Simulation summary

compound  symmetry  system  functional  result
In4CdSb4Se  R3m  phosphorus interstitial defect (P_i)  r2SCAN+rVV10, against HSE06's band edges  defect's donor level, below the conduction-band bottom 0.31 eV
MgBa3Sb2O9  P63/mmc  -  a hybrid's calculation of manganese's light (HSE06 ΔSCF on r2SCAN+U's structure, scaled to measurement)  energy of Mn²⁺'s emission 2.152 eV
Ca3Sn  Pm-3m  -  r²SCAN  formation energy -0.52 eV/atom
Ga3YSrO7  Cmm2  -  HSE06  computed band gap 4.96 eV
InRbO2  R-3m  -  HSE06  computed least direct gap 3.89 eV
Cu5Pd4  Immm  -  r²SCAN  shear modulus 55 GPa; Young's modulus 149 GPa
Al2Fe3Si4  Cmcm  -  r²SCAN  energy of the cheapest swap of two unlike atoms 0.39 eV
spinel Sc2CdS4  -  neutral vacant sulfur site (Va_S)  r2SCANh  change of the net moment by a vacancy 0.00 μB